Computed values

* Sc6Sn2O (P-3m1, trigonal): r2SCAN volume 20 Å³ per atom
* Y2PtSe (R3m): r2SCAN+rVV10 volume 25 Å³ per atom
* BaPd2Ag3 (P6/mmm, hexagonal): r2SCAN volume 21 Å³ per atom
* Sr2Al3Ge4 (Cmce, orthorhombic): r2SCAN volume 21 Å³ per atom
* Mn8O13F3 (P1, triclinic): r2SCAN+U volume 10 Å³ per atom
* KTiF4 (Pnma, orthorhombic): r2SCAN+U volume 15 Å³ per atom
* NaSr2InCl8 (P2/m, monoclinic): r2SCAN+rVV10 volume 29 Å³ per atom
* GdFe4Al8 (I4/mmm, tetragonal): r2SCAN volume 15 Å³ per atom
* Sc6RhGa5 (Cmmm): r2SCAN volume 18 Å³ per atom
* Ba3WO6 (Fm-3m, cubic): r2SCAN volume 17 Å³ per atom
* Sr3Fe2WO9 (C2/m): r2SCAN+U volume 12 Å³ per atom
* K2CdFeO4 (I-4, tetragonal): r2SCAN+U volume 16 Å³ per atom
* Mg3Rh2Ag (Cmmm, orthorhombic): r2SCAN volume 16 Å³ per atom
* InCrAsO6 (P4_2nm, tetragonal): r2SCAN+U volume 10 Å³ per atom
* Cs2AgLaI6 (P-3m1): r2SCAN+rVV10 volume 44 Å³ per atom
* HfZr2NbZn8 (R3m, rhombohedral): r2SCAN volume 16 Å³ per atom
* LaCoGa (C2/m): r2SCAN volume 20 Å³ per atom
* Y12Fe6Ge (Im-3): r2SCAN volume 25 Å³ per atom
* Ti3Au2Ga3 (Immm): r2SCAN volume 16 Å³ per atom
* C14H14MnN10 (P-1, triclinic): r2SCAN+rVV10 volume 10 Å³ per atom
* La3ScAs5 (P63/mcm): r2SCAN volume 24 Å³ per atom
* Ca5Ni6Ge6 (Im-3m, cubic): r2SCAN volume 18 Å³ per atom
* TbOF (R-3m): r2SCAN volume 13 Å³ per atom
* Y2Mn2Ga2C (C2/m, monoclinic): r2SCAN volume 18 Å³ per atom
* Co3PdSe8 (C2/m, monoclinic): r2SCAN+rVV10 volume 18 Å³ per atom
* Ti4CuGa5 (P4/m, tetragonal): r2SCAN volume 15 Å³ per atom
* KRaBiO4 (I4mm, tetragonal): r2SCAN volume 18 Å³ per atom
* Ti2Au8Zn (C2/m): r2SCAN volume 17 Å³ per atom
* Rb3Cm(PO4)2 (P-3m1, trigonal): r2SCAN volume 17 Å³ per atom
* C9H8N2O (P-1, triclinic): r2SCAN+rVV10 volume 9 Å³ per atom; vs experiment: volume 9.82 Å³/atom (293 K, diffraction)
* InF (Aem2): r2SCAN+rVV10 volume 19 Å³ per atom
* Mg2Rh3In (P4/mmm, tetragonal): r2SCAN volume 15 Å³ per atom